DFT results

Experiment gives Ba2RbP5O15 (Pc) a volume of 14.94 Å³/atom (173 K, diffraction). Calculations on Ba2RbP5O15 [Pc, monoclinic] with HSE yield an average volume per atom of 15 Å^3/atom.
Calculations on In2Na2SiS6 [Cc, monoclinic] with BLYP yield a heat of formation of -0.9 eV per atom.
When CdTe (F-43m) is measured, the shear modulus is 14 GPa (polycrystal, 298 K), the Young's modulus is 37 GPa (zincblende), the Poisson's ratio is 0.4, the C11 is 53.5 GPa (300 K) and the C12 is 36.5 GPa (cubic, single crystal, 300 K, ultrasonic or resonance frequency). Calculations on CdTe (cadmium telluride) with MS2 yield an orientation-averaged shear modulus G of 14.0 GPa, an isotropic modulus of elasticity E of 37.6 GPa, a Poisson's ratio (polycrystalline average) of 0.344, an elastic constant C11 of 51.5 GPa, an elastic constant C12 of 34.6 GPa and an elastic constant C13 of 34.6 GPa.
As measured, TbFeO3 (Pnma) has a = 5.33, b = 5.6, c = 7.65 Å (orthorhombic perovskite, single crystal, 300 K, Pbnm setting, x-ray diffraction, on the paper's own axes). Calculations on TbFeO3 [Pnma] with LDA yield a length of lattice vector a of 5.430 Å, a unit cell dimension b of 7.248 Å and a c lattice constant of 5.016 Å.
With vdW-DF3-opt2, we obtain for CoB (cobalt boride) [Pnma, orthorhombic] a local spin moment on Co of 0.00 μ_B.
Experimentally, BeSO4 (I-4) has a formation enthalpy of -288.05 kcal/mol (α, 298 K). Calculations on BeSO4 [I-4] with optB86b-vdW yield a heat of formation of -1.9 eV per atom.
Experimentally, AgIO3 (Pca21) has a volume of 15.94 Å³/atom (diffraction). Calculations on AgIO3 [Pca21] with vdW-DF3-opt2 yield an average volume per atom of 15 Å^3/atom.
Calculations on α-CuN3 with LDA (remark: of the electrons alone, at long wavelengths) yield a n of 2.98 and a n_max − n_min of 1.05.